Compound	Space group	System	experiment	Theory	Remark	Result
Hf5NbN6	C2/m	+1.5% biaxial strain in the (001) plane	-	PBE	-	longest Nb–neighbour distance in the first coordination sphere 2.347 angstrom; out-of-plane strain normal to (001) -1.140 %
α-gallium oxide	-	+2.4% biaxial strain in the (0001) plane	unstrained Ga2O3 (C2/m): volume = 10.44 Å³/atom (273 K, diffraction)	GFN1-xTB (tight binding)	-	average volume per atom 10.7 Å^3/atom
B2 WMo	-	-	-	r2SCAN	-	average volume per atom 15.7 Å^3/atom
ZrHfO4	P21/c	-	-	optB88-vdW	-	calculated min. direct gap 3.650 eV
BP	-	sheet	-	PBEsol0	-	calculated min. direct gap 1.943 eV
SiGe	Pm	-	-	HSE06@PBE	-	calculated min. direct gap 0.857 eV
Hf2SnSiO8	I-4m2	-	-	PBE	without LO-TO splitting	ω_max(Γ) 915 cm^-1
Ba2PrMn3O9	P-3c1	-	-	PBE+U	-	E_form -2.60 eV/atom
Ba4BiSb	I4mm	-1% biaxial strain in the (001) plane	-	PBEsol	-	total energy per atom referenced to zero strain 1.328 meV/atom; average in-plane stress (tensile positive) -0.443 GPa
Sr2HfRuO6	I4/m	-1% biaxial strain in the (001) plane	-	r2SCAN	-	magnetic moment 0.20 μ_B/atom
CuPt-ordered Ga2PAs	-	+1% uniaxial strain along [11-20]	-	GFN1-xTB (tight binding)	-	total energy per atom referenced to zero strain 0.587 meV/atom; longitudinal stress in uniaxial tension (+) or compression (−) 0.843 GPa
rock-salt gallium nitride	Fm-3m	-	bulk modulus = 208 GPa (rock salt, high-pressure phase, bulk sample, high-pressure X-ray diffraction)	GFN1-xTB (tight binding)	-	bulk modulus B 118 GPa
Co8BN	P-42m	-	-	PBEsol	-	magnetic moment 0.84 μ_B/atom
EuY2ReC7	Cmcm	-	-	PBE+U	-	largest local magnetic moment (spin contribution) 6.760 μ_B
TaNbAl6	C2/m	+2.4% uniaxial strain along [001], other dimensions held	-	r2SCAN	-	nearest-neighbor distance averaged over all atoms 2.713 angstrom; minimum distance from Ta to its nearest neighbors 2.718 angstrom; longest Ta–neighbour distance in the first coordination sphere 2.927 angstrom
In6TeS5	-	two-dimensional crystal, +1.5% uniaxial strain along a shortest lattice vector	-	PBEsol	doubtful	hole effective mass (harmonic mean over directions) 3.117 mₑ
Ni6SbTe2	I4mm	-	-	optB88-vdW	-	E_form -0.13 eV/atom
GaAlO3	R3c	-	-	MS2	doubtful: it includes the strain energy of another functional's geometry	E_form -2.64 eV/atom
Mn3NiN	Pm-3m	-0.75% uniaxial strain along [001]	unstrained Mn3NiN (Pm-3m): volume = 11.74 Å³/atom (diffraction)	PBEsol	-	average volume per atom 10.3 Å^3/atom
Ga3Al2N5	R3m	-0.75% biaxial strain in the (0001) plane	-	r2SCAN	-	average volume per atom 10.9 Å^3/atom
Ga2AlAs3	Imm2	+1.6% biaxial strain in the (001) plane, other dimensions held	-	CHGNet 0.3.0 (machine-learned potential)	-	lowest q = 0 optical phonon frequency ν_opt (minus sign if imaginary) 48.87 cm^-1
CoNi4Si10	I4/mmm	-0.5% biaxial strain in the (001) plane	-	MACE-MPA-0 (machine-learned potential)	-	total energy per atom referenced to zero strain 0.395 meV/atom; average in-plane stress (tensile positive) -0.962 GPa
Co2PdNiGe4	Pm	+1.5% biaxial strain in the (001) plane	-	PBEsol	-	calculated band gap 0.00 eV
CaZrRh2In10	Pmmm	-3.6% uniaxial strain along [001]	-	optB88-vdW	-	density of states within about 0.4 eV of the Fermi energy 0.422 states/eV per atom; total energy per atom referenced to zero strain 8.025 meV/atom; longitudinal stress in uniaxial tension (+) or compression (−) -3.144 GPa
Ta4CN	P312	-	-	PW91	doubtful: it includes the strain energy of another functional's geometry	E_form -0.86 eV/atom
Na3AsSe3	R3c	-	-	r2SCAN	-	hole effective mass (harmonic mean over directions) 1.266 mₑ
TiSTe	P3m1	-	-	r²SCAN+rVV10	-	density of states within about 0.2 eV of the Fermi energy 0.426 states/eV per atom
cubic barium zirconate	-	started as Pm-3m	formation enthalpy = -1780 kJ/mol, or -3.689 eV/atom (298 K, Barin's thermochemical tables)	SevenNet-0 (machine-learned potential)	-	E_form -3.27 eV/atom
Ca2IrCrO6	P-1	-	-	PBE+U	-	E_form -2.40 eV/atom
KBi2	Fd-3m	-	-	LDA	doubtful: the k-mesh, or the interpolation on it, may be too coarse	density of states within about 0.2 eV of the Fermi energy 0.616 states/eV per atom
Al5BN6	P3m1	at 10 GPa	-	r2SCAN	-	calculated band gap 5.10 eV
iridium oxide	-	two-dimensional crystal, +1% biaxial strain in its plane	-	vdW-DF	without LO-TO splitting	ω_max(Γ) 491 cm^-1